Crystal	Symmetry	System	experiment	Method	Remark	Result
GeN4O2SiTi2	P1, no. 1	(001) plane strained biaxially by +1%, remaining dimensions unchanged	-	PBE	doubtful	average electron effective mass 2.86 m₀
NaSn3	Pm-3m, no. 221	+1.2% axial strain in the [001] direction	-	PBE	doubtful	mean carrier speed at the Fermi energy 7.054 10⁵ m/s
Si8Ti3Zr	Amm2, no. 38	+0.75% axial strain in the [100] direction	-	r2SCAN	-	energy difference ΔE with respect to the unstrained lattice 0.722 meV/atom; uniaxial normal stress (compression negative) 2.018 GPa
GaSc5N6	Amm2	-	-	LAK	-	directional harmonic mean hole mass ⟨1/mh*⟩⁻¹ 0.403 m₀
CdO2Zn	P4/mmm, no. 123	-	-	rev-vdW-DF2	-	near-Fermi-level density of states (DOS, window half-width ≈ 0.2 eV) 0.085 states/eV per atom
Al3AsGa3P5	P1, no. 1	strained +3% in shear between [100] and [001]	-	PBE	-	theoretical energy gap 1.3 eV
In3Na5O4	Pm, no. 6	-	-	PBEsol	doubtful: the gap is so narrow that the bands may be inverted	average electron effective mass 0.89 m₀
AlAuGa	R-3m, no. 166	-	-	PBEsol	-	cell length a 4.271 Å; c-axis length 20.91 Å; density ρ 8.855 g/cc; average nearest-neighbor distance 2.598 Å
GaN4Sc3	R-3m, no. 166	(0001) plane strained biaxially by -3.6%, remaining dimensions unchanged	-	MACE-MPA-0+D3(BJ) (machine-learned potential)	-	energy difference ΔE with respect to the unstrained lattice 54.10 meV/atom; average in-plane normal stress (+ tensile, − compressive) -24.54 GPa
Sr2HfMnO6	I4/m	-	-	r2SCAN	doubtful: it includes the strain energy of another functional's geometry	relative energy vs. the P4/mmm polymorph -60.24 meV/atom
grattarolaite (Fe3O7P)	-	-	ordered moment = 4.3 μB (rhombohedral, non-centrosymmetric, powder, for Fe)	r2SCAN	not the ground state	largest local spin magnetic moment μ_spin 4.166 Bohr magnetons
CuTi	Pm-3m, no. 221	constrained to the ScCu lattice	-	r2SCAN	-	magnetization M 0.5 Bohr magnetons per atom
WO3 (tungsten trioxide)	P1, no. 1	biaxial ε∥ = -2.25%, (001) plane	unstrained WO3 (P21/c): volume = 13.22 Å³/atom (diffraction)	PBE	-	mean atomic volume 16 Å3/atom
ZrSnS4	Pc	-	-	SevenNet-l3i5 (machine-learned potential)	-	Voigt–Reuss–Hill shear modulus 23.16 GPa; modulus of elasticity (Hill average) 60.45 GPa; Poisson's ratio (Hill) 0.305; vL (polycrystal) 4.325 km/s; transverse wave speed cT in a polycrystalline solid 2.290 km/s; Debye temperature from elastic constants 275.4 K
PbSrSn2O6	Fm-3m	-	-	PW91	-	bulk modulus B 151 GPa
AlO3Y	P3m1, no. 156	-	-	PBE	-	average electron effective mass 0.40 m₀